According to GGA-PBE, AgAuCuIn (P3m1) has a density of states within about 0.2 eV of the Fermi level of 0.230 states/eV per atom.

According to GGA-PBE, InAl2NP2 (I-4m2) (remark: doubtful: the gap is so narrow that the bands may be inverted) has a hole mass (harmonic mean over directions) of 0.164 m_e.

At the DFT-LDA level, MnNBr (P-6m2) (at 2 GPa) (remark: not the ground state) shows a net moment of 1.33 μB/atom.

At the PET-MAD-S 1.6 (machine-learned potential) level, TaVN2 (P-6m2) ((10-10) biaxial strain, ε∥ = +2.4%, ε⊥ = 0) shows an energy relative to the unstrained cell of 26.49 meV/atom and a mean in-plane stress, positive in tension of 17.72 GPa.

At the DFT-LDA level, CsTlF3 (Fm-3m) (+1% biaxial strain parallel to (001)) shows an energy relative to the unstrained cell of 0.749 meV/atom and a mean in-plane stress, positive in tension of 0.972 GPa.

At the r2SCAN meta-GGA level, MoReTe4 (P-6m2) shows a density of states within about 0.2 eV of the Fermi level of 0.318 states/eV per atom, a spin polarisation near the Fermi level of 78.81 % and a largest spin moment on one atom of 1.009 μB.

At the GGA-PBE level, ordered Cd0.5Hg0.25Zn0.25Se (Cm) (-1% biaxial strain parallel to (001)) shows a lattice constant a of 14.14 Å, a lattice constant b of 4.259 Å, a lattice constant c of 7.542 Å, a density of 5.971 g/cm³, a mean distance to the nearest neighbour of 2.578 Å and a shortest distance from Hg to its first shell of neighbours of 2.696 Å.

At the SevenNet-l3i5 (machine-learned potential) level, Ti3Fe6Sn2C (P-3m1) shows a volume of 13.2 Å³/atom.

According to GGA-PBE, galena (PbS) (Fm-3m) (-0.75% biaxial strain parallel to (001)) has a theoretical smallest direct gap of 0.452 eV. As measured, unstrained PbS (rocksalt, Fm-3m) has a smallest direct gap of 0.41 eV (300 K, direct).

According to GGA-PBEsol, Ru3CoAl6 (P3m1) has a density of states within about 0.2 eV of the Fermi level of 0.504 states/eV per atom.

At the PBE+U level, V4MnO10 (C2/m) shows a net moment of 0.47 μB/atom.

At the WC level, CuLaTe2 (R-3m) shows a theoretical smallest direct gap of 1.218 eV.

At the r2SCAN meta-GGA level, Ba2Ni5Ge4 (C2/m) (-1.6% biaxial strain parallel to (010)) shows a volume of 18.7 Å³/atom.

At the GGA-PBE level, a 2D slab of CrCl3 shows an electron affinity of 4.81 eV.

According to PET-MAD-S 1.6 (machine-learned potential), In4V2O7 (P-3m1) has a lowest optical phonon at the zone centre (negative if imaginary) of 24.24 cm⁻¹.

According to GGA-PBEsol, wurtzite AgBr (P63mc) has a volume of 28.9 Å³/atom. As measured, AgBr (Fm-3m) has a volume of 24.04 Å³/atom (diffraction).

At the PBE+D3(BJ) level, tetragonal BiOCl (uniaxial strain ε = +3% along [110]) (remark: without LO-TO splitting) shows a top optical phonon of 453 cm-1.

According to PBE+D3(BJ), 1T-SnSe2 (P-3m1) (uniaxial strain ε = +1% along [1-100]) (remark: without LO-TO splitting) has a top optical phonon of 239 cm-1.

At the PET-OMat-S (machine-learned potential) level, Fe5Co2PtNi2 (P4/mmm) (remark: without LO-TO splitting) shows a top optical phonon of 255 cm-1.

According to GGA-PBE, ZrMoN2 (P-6m2) has a density of states within about 0.2 eV of the Fermi level of 0.427 states/eV per atom.

According to GGA-PBEsol, Pb7SeTe6 (C2/m) (+1.6% biaxial strain parallel to (001)) has a volume of 33.3 Å³/atom.

At the GGA-PBE level, Li16Nb2N8O (R-3) (-1.5% biaxial strain in the (11-20) plane) shows a lattice constant a of 5.923 Å, a lattice constant c of 25.07 Å, a density of 2.745 g/cm³, a mean distance to the nearest neighbour of 1.998 Å, a shortest distance from O to its first shell of neighbours of 1.947 Å and a longest distance from O to its first shell of neighbours of 2.054 Å. Experimentally, unstrained Li16Nb2N8O (R-3) has a = 5.984 Å (single crystal, single-crystal diffraction).

At the r2SCAN meta-GGA level, Ba2ZrTiO6 (Fm-3m) (remark: doubtful: it includes the strain energy of another functional's geometry) shows an energy relative to the P4/mmm structure of -11.80 meV/atom.

According to revTPSS, Sn3Ge4Te7 (C2/m) (+3% biaxial strain parallel to (010)) has a theoretical band gap of 0.00 eV.

According to MS2, Ba3Fe2O6 (I4/mmm) has a net moment of 0.20 μB/atom.

At the GGA-PBEsol level, RbPbI2Br (Pmmm) (Pmmm initial structure) shows a volume of 43.2 Å³/atom.

According to r2SCAN meta-GGA, hcp La (P63/mmc) (-0.8% biaxial strain in the (0001) plane) has a density of states within about 0.2 eV of the Fermi level of 1.855 states/eV per atom, a mean Fermi velocity of 3.632 10⁵ m/s, an energy relative to the unstrained cell of 0.739 meV/atom and a mean in-plane stress, positive in tension of -0.396 GPa.

At the PET-MAD-S 1.6 (machine-learned potential) level, Pb2CdS3 (P-3m1) shows an energy of formation of -0.70 eV/atom.

According to GGA-PBE, ordered MgSn0.5Si0.5O3 (R3) has an energy of formation of -2.37 eV/atom.

At the GGA-PBE level, NiHfO3 (R-3) shows a mean electron mass of 2.38 m_e.

At the DFT-LDA level, ordered VS1.5Te0.5 (Imm2) shows a net moment of 0.00 μB/atom.

According to PET-MAD-S 1.6 (machine-learned potential), ordered LiTa0.5Nb0.5O3 (R-3) (uniaxial strain ε = -3% along [11-20]) has an energy relative to the unstrained cell of 6.459 meV/atom and a uniaxial stress, positive in tension of -6.528 GPa.